First-principles data

crystal; symmetry; functional; volume [Å³ per atom]; experiment
Zr2N2Se; P63/mmc, hexagonal; hybrid DFT (HSE06); 15.1; -
RbNdTe2; R-3m; r²SCAN+rVV10; 38.9; volume = 38.70 Å³/atom (diffraction)
Mg2ScSbO6; R3; DFT (r2SCAN); 11.0; -
Li12Pa3WSe16; P1, triclinic; DFT (r2SCAN); 21.6; -